Computed values

formula & symmetry & observed & functional & calculated band gap [eV] \\
\hline
MoSSe & Cm & MoSSe (P3m1): optical gap = 1.68 eV (film, 1 layer, photoluminescence) & HSE06@PBE & 1.36 \\
MgZnCd6S3Se5 & Cm & - & HSE06 & 1.83 \\